| formula | symmetry | system | method | remark | result | experiment |
|---|---|---|---|---|---|---|
| MnPtS2O8 | C2/m | - | r²SCAN | - | largest local spin magnetic moment μ_spin 4.616 μB | - |
| SiCl2 | Pnma | As substituting for Si, 1 in 8 | r2SCAN+rVV10 | doubtful | cell spin magnetic moment 0.167 μB; largest local spin magnetic moment μ_spin 0.018 μB | - |
| WCoGe(10-10) surface | P-62m | 10.4 Å film | PBEsol | doubtful: the cells may differ in a second way, such as a distortion that only some of them made, so their differences needn't come from the stated change | magnetic moment 0.1 μB/atom | - |
| SrMgTiPt2 | I-4m2 | - | OFR2 | - | density of states N(E) averaged over approximately E_F ± 0.2 eV 0.845 states/eV per atom | - |
| La5YIn6 | Immm | - | WC | - | calculated band-gap energy 0.0 eV | - |
| Mg4Sc5Al | P4/mmm | - | r²SCAN | - | a 3.538 Å; unit-cell edge length c 17.88 Å | - |
| CsRbPdSe2(010) surface | Imm2 | 19.0 Å film | HSE12 | - | calculated lowest direct band-gap energy E_dir 1.934 eV | - |
| Zr6Mn7 | R-3m | - | MACE-MPA-0 (machine-learned potential) | without LO-TO splitting | highest-frequency Γ mode without LO–TO splitting 236 cm⁻¹ | - |
| TiPt9Cu2 | P4/mmm | neutral Pt-site vacancy (site 4 of 4), 48-atom cell, from the pure elements | MACE-MPA-0 (machine-learned potential) | - | formation energy E_f 1.7 eV | - |
| Ca2RhAl3 | R-3m | - | AM05 | - | density of states N(E) averaged over approximately E_F ± 0.4 eV 0.517 states/eV per atom | - |
| Au2SiO3 | Cc | - | SCAN | doubtful: it includes the strain energy of another functional's geometry | E_f -1.3 eV/atom | - |
| RhNi2Al3(101) surface | P4/mmm | 13.8 Å film | HISS | doubtful: it includes the strain energy of another functional's geometry | surface energy σ 2.5 J m⁻² | - |
| Li3BaTa4O12 | Im-3 | neutral O-site vacancy, 40-atom cell, from the pure elements | HSE06 | doubtful: it includes the strain energy of another functional's geometry | formation energy E_f 6.7 eV | - |
| MgO | Fm-3m | Ga substituting for Mg, 6.25% Ga | r²SCAN | - | a 4.225 Å; mean distance between the dopant and its 6 nearest neighbours 2.185 Å; lattice volume change on a per-atom basis 2.153 % | - |
| La4ZnAl2(10-11) surface | R-3m | 4.5 Å film | PBEsol | - | surface energy σ 1.0 J m⁻² | - |
| Hf2SnS4Se2 | Cm | two-dimensional (2D) nanosheet, 1 layer | mTASK | doubtful | VBM depth below vacuum 6.5 eV | - |
| AgZnGa | P3m1 | Ge substituting for Ga, 1 in 9 | r2SCAN+SOC | doubtful | density of states N(E) averaged over approximately E_F ± 0.4 eV 0.322 states/eV per atom | - |
| BaMgAuZn(11-20) surface | R3m | 7.0 Å film | rev-vdW-DF2 | doubtful | density of states N(E) averaged over approximately E_F ± 0.2 eV 0.577 states/eV per atom | - |
| RuIr(11-20) surface | P-6m2 | 5.4 Å film | r2SCAN+SOC | - | density of states N(E) averaged over approximately E_F ± 0.2 eV 1.338 states/eV per atom | - |
| Ni3AuSb8 | R-3 | neutral Ni-on-Sb antisite (next to 3 Ni and 1 Sb), 48-atom cell, from the pure elements | BEEF-vdW | doubtful: it includes the strain energy of another functional's geometry | formation energy E_f 1.7 eV | - |
| BaAl2O4 | P6322 | S substituting for O (5-fold site), 1 in 24 | r²SCAN | - | calculated widest band gap in the vicinity of the Fermi level 4.411 eV; calculated E_LUMO − E_HOMO 4.411 eV | BaAl2O4 (P63): optical gap = 6.5 eV (roughly, at 10 K, by ultraviolet excitation spectroscopy, on a powder) |
| RuRhNi2(100) surface | I-4m2 | 5.4 Å film | r2SCAN+rVV10 | - | WF 5.0 eV | - |
| HfSn3S3Se5 | P3m1 | neutral Se-site vacancy (site 3 of 5), 36-atom cell, from the pure elements | r2SCAN+D3(BJ) | doubtful: it includes the strain energy of another functional's geometry | formation energy E_f 1.5 eV | - |
| Nb5Pt4Cu | P4/mmm | - | HSE06 | - | calculated band-gap energy 0.0 eV | - |
| 3R-gallium monoselenide | - | Re incorporated on the Ga sublattice (site 2 of 2), 12.5% Re | rVV10 | doubtful: the moment doesn't fit the electron count, so bands are partly filled on this k-mesh | cell spin magnetic moment 1.125 μB; largest local spin magnetic moment μ_spin 0.620 μB | - |
| KNaMoO2F4(100) surface | P4/nmm | 6.0 Å film | HSE06 | - | VBM depth below vacuum 8.5 eV | - |
| TiPtAu7 | Imm2 | - | r²SCAN | - | density of states N(E) averaged over approximately E_F ± 0.4 eV 0.614 states/eV per atom; mixing energy relative to TiPt8 and TiAu8 in the I4/mmm structure 15.69 meV per atom | - |
| LaPtAs(110) surface | I4_1md | 4.5 Å film | TM | - | density of states N(E) averaged over approximately E_F ± 0.2 eV 0.598 states/eV per atom | - |
| Cd3Zn2Te5 | I-4m2 | - | r²SCAN | - | volume per atom 32 Å³ per atom | - |
| Ga2Si2O7(010) surface | P2_1/c | 9.4 Å film | HSEsol | - | calculated lowest direct band-gap energy E_dir 4.502 eV | - |
| Ge4SSe2Te | - | two-dimensional (2D) nanosheet | WC | - | electron affinity χ 3.5 eV | - |
| LaScRhSi2(100) surface | I-4m2 | 4.2 Å film | r2SCAN+SOC | - | WF 2.6 eV | - |